Simulation summary

Q: What does DFT-r2SCAN give for ThRuGa2 (space group P21/m, no. 11)?
A: The volume per atom is 19 Å³ per atom.

Task: estimate the r²SCAN+rVV10 result for K2LiBaBr5 (space group Cmc21, no. 36).
Answer: volume per atom 31 Å³ per atom

Task: estimate the DFT-r2SCAN result for Li4DyEr3S8 (space group R-3m, no. 166).
Answer: volume per atom 20 Å³ per atom

Task: estimate the DFT-r2SCAN result for Pd4PtCu4 (space group I4/mmm).
Answer: volume per atom 14 Å³ per atom

Q: What does DFT-r2SCAN give for Sc2Pd3Cu4 (space group C2/m, no. 12)?
A: The volume per atom is 14 Å³ per atom.

Task: estimate the DFT-r2SCAN result for LiGeSe2 (space group P-1).
Answer: volume per atom 24 Å³ per atom
Experiment gives it a volume of 23.17 Å³/atom (296 K, diffraction).

Task: estimate the DFT-r2SCAN result for Ca4YMg5 (space group P4/mmm).
Answer: volume per atom 31 Å³ per atom

Task: estimate the DFT-r2SCAN result for Ba8Ru3N8 (space group C2/m, no. 12).
Answer: volume per atom 23 Å³ per atom

Task: estimate the r²SCAN+U result for Cs2MnNb6Cl18 (space group R-3, no. 148).
Answer: volume per atom 24 Å³ per atom

Q: What does r²SCAN+rVV10 give for BaSn3I8 (space group R-3m)?
A: The volume per atom is 44 Å³ per atom.

Q: What does DFT-r2SCAN give for Cs3Ca2PbF9 (space group P-3m1, no. 164)?
A: The volume per atom is 20 Å³ per atom.

Task: estimate the DFT-r2SCAN result for La2Rh3Au (space group R-3m).
Answer: volume per atom 19 Å³ per atom

Q: What does DFT-r2SCAN give for Zr4Ru2N (space group Fd-3m)?
A: The volume per atom is 17 Å³ per atom.

Q: What does DFT-r2SCAN give for MgNiIrSn (space group I-4m2, no. 119)?
A: The volume per atom is 15 Å³ per atom.

Q: What does DFT-r2SCAN give for AgMgAlF6 (space group P-31c, no. 163)?
A: The volume per atom is 13 Å³ per atom.

Q: What does DFT-r2SCAN give for Y6Co2Ir (space group C2/m)?
A: The volume per atom is 24 Å³ per atom.